Sc₃Zn₂InO₈ (space group Cm)
functional: DFT (PBEsol)
a-axis lattice constant: 17.55 angstrom
cell length b: 3.368 angstrom
c: 5.874 angstrom

FeNbO₄ (space group F222), Ni-on-Fe substitution (Ni_Fe), on 1 of 6 sublattice sites
functional: DFT (PBEsol)
a-axis lattice constant: 5.410 angstrom
cell length b: 5.410 angstrom
c: 9.850 angstrom
mean dopant-site bond length (CN = 6): 2.017 angstrom
relative change in volume per atom: -0.859 %

RbFeS₂ (space group C2/c)
functional: DFT (PBEsol)
a-axis lattice constant: 7.048 angstrom
cell length b: 11.42 angstrom
c: 5.131 angstrom
D_calc: 3.546 g cm⁻³
mean nearest-neighbour (NN) spacing: 2.428 angstrom
β angle of the conventional unit cell: 111.2 degrees
measured: a = 7.223, b = 11.725, c = 5.43 Å (diffraction, on the paper's own axes), density 3.21 g/cm³ (X-ray density, X-ray diffraction)

Ga₂Se₃, thin film exposing the (010) face, slab thickness of about 12 Å
functional: DFT (PBEsol)
a-axis lattice constant: 6.653 angstrom
cell length b: 6.664 angstrom
mean nearest-neighbour (NN) spacing: 2.379 angstrom
thickness t measured between outermost atomic centres: 10.12 angstrom

ordered Si₀.₅Ge₀.₅O₂ (space group Cmmm), Pd-on-Ge substitution (Pd_Ge), on 1 of 4 sublattice sites
functional: DFT (PBE)
a-axis lattice constant: 6.144 angstrom
cell length b: 6.219 angstrom
c: 2.830 angstrom
mean dopant-site bond length (CN = 6): 1.974 angstrom
relative change in volume per atom: 1.636 %

In₂GaAlSb₄ (space group P4̄m2), Si-on-Ga substitution (Si_Ga), on 1 of 4 sublattice sites
functional: r2SCAN meta-GGA
a-axis lattice constant: 4.512 angstrom
c: 12.66 angstrom
mean dopant-site bond length (CN = 4): 2.654 angstrom
relative change in volume per atom: 0.374 %

GaBP₂ (space group P4̄m2)
functional: r2SCAN meta-GGA
a-axis lattice constant: 3.488 angstrom
c: 5.144 angstrom

CdI2-type MgBr2 (space group P-3m1), under -0.5% of biaxial strain in the (0001) plane
functional: PBE+D3(BJ)
a-axis lattice constant: 3.795 angstrom
c: 6.282 angstrom
measured: unstrained MgBr2 (CdI2 type, P-3m1): a = 3.81, c = 6.26 Å

ordered In₀.₈₇₅Ga₀.₁₂₅Se (space group Pm)
functional: PBE+D3(BJ)
a-axis lattice constant: 6.930 angstrom
cell length b: 3.996 angstrom
c: 16.68 angstrom
β angle of the conventional unit cell: 90.16 degrees

Ga₄Te₂SeS (space group P3m1)
functional: PBE+D3(BJ)
a-axis lattice constant: 3.899 angstrom
c: 16.14 angstrom

HfSe2 (space group P-3m1), Sb substituting for Se, under -1% of biaxial strain in the (0001) plane, 1 in 18
functional: PBE+D3(BJ)
a-axis lattice constant: 3.678 angstrom
c: 6.163 angstrom
mean dopant-site bond length (CN = 3): 2.895 angstrom
relative change in volume per atom: 0.104 %

PdSn, thin film exposing the (100) face, slab thickness of about 9 Å
functional: DFT (PBE)
a-axis lattice constant: 3.993 angstrom
cell length b: 6.433 angstrom
mean nearest-neighbour (NN) spacing: 2.705 angstrom
thickness t measured between outermost atomic centres: 8.354 angstrom